DFT results

* CsRbGeBr$_3$I$_3$ [C2, monoclinic]: DFT-PBE theoretical bandgap 0.00 eV
* VNbTa2Si2 [Amm2], at 6 GPa: DFT-r2SCAN theoretical bandgap 0.00 eV
* Ga$_2$SbAs [Pmn2$_1$, orthorhombic]: DFT-r2SCAN theoretical bandgap 0.31 eV [measured: GaAs0.5Sb0.5 (alloy, F-43m): band gap = 0.81 eV]
* Ba$_2$CaB$_2$O$_6$ [C2/m, monoclinic], -2% biaxial strain in the (001) plane: HSEsol theoretical bandgap 5.74 eV
* I-gold(I) bromide [I4$_1$/amd, tetragonal], +1.5% biaxial strain in the (001) plane: optB88-vdW theoretical bandgap 1.65 eV
* Ti2CN [Pmmn], -0.8% uniaxial strain along [100]: DFT-PBEsol theoretical bandgap 0.00 eV
* Zr$_3$HfO$_8$ [I$\bar{4}$2m, tetragonal]: DFT-HSE06 theoretical bandgap 5.85 eV
* M'-yttrium tantalate: MS2 theoretical bandgap 4.22 eV [measured: optical gap = 5.1 eV (at an unstated temperature, from absorption and luminescence, on a powder)]
* Tl$_5$Sb$_4$Bi [I$\bar{4}$m2, tetragonal]: HSE03 theoretical bandgap 0.00 eV
* Ca2NH [P-3m1]: GW (G0W0@PBE) theoretical bandgap 2.48 eV
* HfGeSiS$_6$ [P2, monoclinic]: HSE06@PBE theoretical bandgap 2.44 eV
* In2Ga2N3As [P3m1]: r²SCAN+rVV10 theoretical bandgap 0.00 eV
* HfZrTi$_2$O$_8$ [Amm2, orthorhombic]: DFT-HSE06 theoretical bandgap 3.86 eV
* WMo$_3$Se$_4$Te$_4$ [P$\bar{6}$m2, hexagonal]: HSE03 (remark: doubtful: the step to a band edge, which was taken from another method's bands, may not hold here) theoretical bandgap 0.00 eV
* PbGe$_3$Te$_4$ [Pm, monoclinic]: HSE06@PBE theoretical bandgap 0.39 eV
* Ge$_2$SbGaTe$_5$ [P3m1, trigonal], -0.8% biaxial strain in the (0001) plane: DFT-PBE theoretical bandgap 0.00 eV